First-principles data

formula & space group & case & method & remark & result & measured \\
\hline
Ag6SiMoO8 & R3 & +0.75% isotropic strain within the (10-10) plane & GGA-PBE & - & average volume per atom 15.9 A^3/atom & - \\
PZO & P4mm & - & rVV10 & - & average volume per atom 15.1 A^3/atom & PbZrO3 (Pbam): volume = 14.27 Å³/atom (100 K, diffraction) \\
B27 titanium monosilicide & - & -1% uniaxial deformation along [100] & GGA-PBE & - & calculated bandgap 0.00 eV & unstrained TiSi (Pnma): band gap = 0 eV (metallic, no gap) \\
MoSnLi2O6 & R-3 & -1.5% isotropic strain within the (0001) plane & PET-OMAD-S (machine-learned potential) & - & average volume per atom 10.3 A^3/atom & - \\
TiZr2S4Se2 & - & sheet & GGA-PBE & - & E_form -1.39 eV/atom & - \\
CrCsP2Se7 & C2 & - & PBEsol+U & - & maximum local spin moment 3.172 μ_B & - \\
ordered Ga2Se0.5S2.5 & - & two-dimensional crystal & GGA-PBE & - & VBM depth below vacuum 5.89 eV & - \\
L12 Rh3Ta & - & - & GGA-PBEsol & - & E_form -0.62 eV/atom & - \\
ordered Sn0.25Ge0.75 & P3m1 & -2.4% uniaxial deformation along [0001] & PBEsol+D3 & - & calculated bandgap 0.00 eV & - \\
InGa2Al2P5 & Imm2 & -2.4% biaxial strain in the (010) plane & GFN1-xTB (tight binding) & - & elastic strain energy 11.51 meV per atom; mean biaxial stress (tension positive) -3.453 GPa & - \\
tetradymite-type Sb2SeTe2 & R-3m & +0.8% isotropic strain within the (0001) plane & PET-OMat-S+D3(BJ) (machine-learned potential) & - & average volume per atom 30.1 A^3/atom & unstrained Sb2SeTe2 (R-3m): volume = 30.32 Å³/atom (302 K, diffraction) \\
ordered Ge0.5Si0.5C & P3m1 & - & PET-MAD-S 1.6 (machine-learned potential) & - & average volume per atom 11.1 A^3/atom & - \\
TaCe2PO8 & Cm & - & GGA-PBE & - & a 14.36 angstrom; lattice parameter b 3.922 angstrom; unit-cell parameter c 5.319 angstrom; ρ 6.891 g/cm³; average distance from each atom to its closest neighbor 1.903 angstrom; angle between the a and c axes of the conventional cell 93.90 deg & - \\
YSc4N5 & R-3m & - & GGA-PBEsol & - & average volume per atom 11.7 A^3/atom & - \\
GeSi2O6 & C2 & +2% uniaxial strain along [100] & HSE06@PBE & - & calculated bandgap 6.42 eV & - \\
ordered Hf0.5Zr0.5C & R-3m & - & GGA-PBEsol & - & electronic density of states near the Fermi level (within about 0.2 eV) 0.150 states/eV per atom & - \\
zinc-blende germanium carbide & F-43m & +1.2% uniaxial deformation along [111] & GGA-PBE & - & average volume per atom 12.3 A^3/atom & - \\
ZrTiInN & P-6m2 & -0.75% biaxial strain in the (0001) plane & MACE-MPA-0 (machine-learned potential) & - & elastic strain energy 1.307 meV per atom; mean biaxial stress (tension positive) -1.772 GPa & - \\
Ni6FeV & Cmmm & - & SevenNet-0 (machine-learned potential) & without LO-TO splitting & maximum zone-center phonon frequency (no LO-TO splitting) 282 cm-1 & - \\
tungsten disilicide & Fm-3m & - & LDA & - & electronic density of states near the Fermi level (within about 0.2 eV) 0.781 states/eV per atom & - \\
RuV2TaCN3 & P3m1 & - & GGA-PBE & - & calculated bandgap 0.00 eV & - \\
scandium nitride & Fm-3m & at the lattice parameters of InN & LDA & - & VRH shear modulus G 118.6 GPa; VRH-averaged elastic modulus E 269.4 GPa; C11 228.0 GPa; C12 70.99 GPa; C44 156.3 GPa; Poisson's ratio (Voigt–Reuss–Hill average) 0.136 & - \\
ordered NaCl0.8Br0.2 & R-3m & +1.2% isotropic strain within the (0001) plane & LDA & - & me* 0.36 m₀ & - \\
ordered Si0.5Ge0.5O2 & Pmn21 & - & GGA-PBE & - & hole effective mass (harmonic mean over directions) 1.329 m₀ & - \\